Calculated properties

- Na2CoH5 (Fmm2, orthorhombic): r²SCAN volume 11 Å³/atom
- Cu2ZnO3 (F222, orthorhombic): r²SCAN+rVV10 volume 11 Å³/atom
- CeMn2Si2 (I4/mmm): r²SCAN volume 18 Å³/atom
- Sr3Rh8B6 (Fmmm): r²SCAN volume 14 Å³/atom; vs experiment: volume = 13.92 Å³/atom (diffraction)
- KBaPaO4 (P4/mmm, tetragonal): r²SCAN volume 19 Å³/atom
- tulameenite (FePt2Cu): r²SCAN+rVV10 volume 14 Å³/atom
- BaPdSi (P213): GGA-PBE volume 25 Å³/atom
- AgIrF7 (Imma): r²SCAN volume 17 Å³/atom; vs experiment: AgIrF7 (Pnma): volume = 15.35 Å³/atom (diffraction)
- Rh4Pt2Al7 (R-3m): GGA-PBE volume 15 Å³/atom
- K2CuHgI5 (Cc, monoclinic): r²SCAN+rVV10 volume 39 Å³/atom
- Sr2Lu2O5 (Cmcm): HSE volume 15 Å³/atom
- ordered Hf0.5Zr0.5S2 (Imma, orthorhombic): r²SCAN+rVV10 volume 23 Å³/atom
- Li2CrO3 (C2/c): r²SCAN+U volume 10 Å³/atom
- CsSrCd4 (Imm2): r²SCAN volume 33 Å³/atom
- Sn2TaO2F5 (P-1), no spin: r²SCAN+rVV10 volume 17 Å³/atom
- InCrF6 (R-3, rhombohedral): r²SCAN+U volume 13 Å³/atom
- CoMnSe2 (Cm, monoclinic): r²SCAN volume 21 Å³/atom
- SrAuP (P-6m2, hexagonal): r²SCAN volume 23 Å³/atom
- CsSnBrCl2 (P4/mbm, tetragonal): HSEsol volume 34 Å³/atom
- As2TeS2 (Cm): r²SCAN+rVV10 volume 28 Å³/atom
- CuZnBS3 (C222, orthorhombic): r²SCAN volume 16 Å³/atom
- CuMnP2Se6 (C2, monoclinic): r²SCAN+rVV10 volume 23 Å³/atom
- Y2(OH)2F4·3H2O (C2/m): r²SCAN+rVV10 volume 9 Å³/atom
- Nd3Se4 (I-43d): r²SCAN+rVV10 volume 25 Å³/atom